First-principles data

| compound | symmetry | method | remark | computed bandgap energy [eV] | lab value |
|---|---|---|---|---|---|
| CdRb2O2 | Pbcn, #60 | HSE06 | - | 2.68 | - |
| HgSnS3 | C2221 | r2SCAN | - | 1.48 | - |
| MgTa2O6 | P42/mnm | HSE06 | - | 4.46 | band gap = 4.28 eV (absorption edge in optical transmission) |
| In2Ti3 | P4/m, #83 | r2SCAN | - | 0.00 | - |
| Zn2TeS | R3m | r²SCAN+rVV10 | - | 0.76 | ZnS0.5Te0.5 (alloy): band gap = 2.36 eV |
| Ge3Sb4O12 | I-43d, #220 | HSEsol | - | 4.79 | - |
| SnHo2I2 | P-3m1, #164 | HSE06 | 4f levels left out | 0.19 | - |
| TiZr2C3 | Immm, #71 | r2SCAN | - | 0.00 | - |
| Nb2SrO6 | Pnma, #62 | G0W0 with spin-orbit coupling | - | 4.77 | Nb2SrO6 (P21/c): band gap = 4.18 eV (powder, UV-vis diffuse reflectance absorption edge) |
| InSbTe3 | P2/m, #10 | HSE06 | - | 0.00 | - |
| Al2CuAgSe4 | I-42m, #121 | r2SCAN | - | 1.09 | - |
| Tl2Te3 | Cc, #9 | HSE06 | - | 0.88 | Tl2Te3 (C2/c): band gap = 0.7 eV (single crystal, conductivity and Hall effect) |